First-principles data

Formula  Symmetry  System  Theory  Remark  Result  lab value
manganese hexafluorotitanate (MnTiF₆)  Fm3̄m  biaxially strained by -1.5% in the (111) plane, cell otherwise fixed  PBEsol  -  maximum local spin moment 4.497 μB; magnetocrystalline anisotropy energy (positive for an easy axis) 0.000 meV atom⁻¹; magnetocrystalline anisotropy energy per unit volume (positive values favor an easy axis) 0.002 MJ/m³; mean in-plane stress σ_∥ (positive = tensile) -2.824 GPa  -
Ta5Re3  P4/mmm  -  PET-OMat-S (machine-learned potential)  -  C44 127.9 GPa; Poisson's ratio (Voigt–Reuss–Hill average) 0.291; speed of sound (longitudinal, polycrystalline) 4.823 km/s; polycrystalline transverse sound velocity 2.618 km/s; elastic-constant Debye temperature T_D 339.0 K  -
NpP  Fm-3m  -  r2SCAN  -  near-Fermi-level density of states (DOS, window half-width ≈ 0.2 eV) 1.211 states/eV per atom; Fermi velocity averaged over the Fermi surface 1.490 10⁵ m/s; electron spin polarization in an energy window around E_F 80.90 %; maximum local spin moment 3.408 μB  ordered moment 2.3 μB (NaCl type, for Np, larger of two moments in 3+3- structure)
Sn₂STe  Amm2  -  LDA  -  strong-absorption edge at α = 10 × 10⁴ cm⁻¹ 0.739 eV; reflectance at 589 nm 57.94 %; real part of the complex refractive index at 589 nm 3.901; imaginary refractive index (589 nm) 3.616; real part of the complex refractive index at 193 nm 1.073; imaginary refractive index (193 nm) 1.735  -
UNi2Ge2  I4/mmm  +3% biaxial strain in the (100) plane, other dimensions held  PBEsol  -  average nearest-neighbor distance ⟨d_NN⟩ 2.520 Å; d_min(Ge–first shell) 2.365 Å; longest Ge–X distance (X = first-shell neighbor) 2.520 Å  -
PuTe  Pm-3m  -  PBEsol  -  compression modulus 67 GPa  PuTe (Fm-3m): bulk modulus 34 GPa (high-pressure X-ray diffraction)
FeCo₄Pd₂Pt₃  Pmm2  under an applied pressure of 5 GPa  PBEsol  -  a-axis length 2.634 Å; lattice constant b 3.646 Å; unit-cell parameter c 13.19 Å; mass density 14.29 g/cm³; average nearest-neighbor distance ⟨d_NN⟩ 2.599 Å; d_min(Fe–first shell) 2.614 Å  -
RaCrS2  P4/nmm  +4.5% biaxial strain in the (001) plane  HISS  -  maximum local spin moment 3.496 μB  -
Cs₂LuScS₄  R3̄m  -  r2SCAN  -  effective mass of electrons 0.59 mₑ  -
Rb2CuNiCl6  P-3m1  -  r2SCAN  doubtful: the average over energy may be far from the value at the Fermi level itself, and can even change the other way  near-Fermi-level density of states (DOS, window half-width ≈ 0.2 eV) 0.471 states/eV per atom  -
inverse Heusler Fe₂CoGe  -  -  PBEsol  -  volume 11.2 Å³/atom  -
Pb₃NiN₂O  P4/mmm  -  TM  -  net spin moment 0.13 Bohr magnetons per atom  -
C₃IN  P2₁/m  under an applied pressure of 3 GPa  r2SCAN+D3(BJ)  doubtful  hole conductivity effective mass (directional harmonic mean) 2.136 mₑ  -
In₄CuO₇  C2/m  -  MACE-MPA-0 (machine-learned potential)  without LO-TO splitting  highest phonon wavenumber at q = 0 (without LO–TO splitting) 664 cm-1  -
MnMoIr₆  P6̄m2  parallel spin configuration  LDA  -  volume 13.6 Å³/atom  -
wolframite-type gallium tantalate  P2/c  (010) plane strained biaxially by +1%  HSE06  -  longest O–X distance (X = first-shell neighbor) 2.116 Å; strain perpendicular to the (010) plane -0.898 %  -
Sr₃AlO₄F  I4/mcm  -  r2SCAN  -  a-axis length 6.765 Å; unit-cell parameter c 11.17 Å; mass density 4.845 g/cm³; average nearest-neighbor distance ⟨d_NN⟩ 2.121 Å  a = 6.782, c = 11.144 Å
SnMo₂Se₂Te₄  P3m1  -  SCAN+rVV10  doubtful: it includes the strain energy of another functional's geometry  formation energy -0.14 eV atom⁻¹  -
C₁₄N₂H₆SeS  P1  under an applied pressure of 6 GPa  r2SCAN+D3(BJ)  -  longest Se–X distance (X = first-shell neighbor) 1.884 Å; volumetric change -20.45 %  -
NaScAs₂O₇  C2  (001) plane strained biaxially by -1%  HSE06  -  computed E_g^dir 5.882 eV; E_strained − E_unstrained 1.296 meV atom⁻¹; mean in-plane stress σ_∥ (positive = tensile) -1.357 GPa  -
LiCo₂IO₆  R3  (101̄0) plane strained biaxially by +1.5%  N12-SX  doubtful: the k-points may have missed a band edge, or a crossing of bands  computed E_gap 2.32 eV  -
Al₂B₄As₃PSb₂  Cm  uniaxial [010] strain of -1.5%  r2SCAN  -  hole conductivity effective mass (directional harmonic mean) 0.259 mₑ; E_strained − E_unstrained 2.417 meV atom⁻¹; tension-positive uniaxial stress -2.921 GPa  -
SnGe  C2/m  -  GFN1-xTB (tight binding)  -  volume 28.2 Å³/atom  -
Mn2CoSi3  Cmmm  +1.5% uniaxial strain along [100]  CHGNet 0.3.0 (machine-learned potential)  -  E_strained − E_unstrained 0.552 meV atom⁻¹; tension-positive uniaxial stress 0.770 GPa  -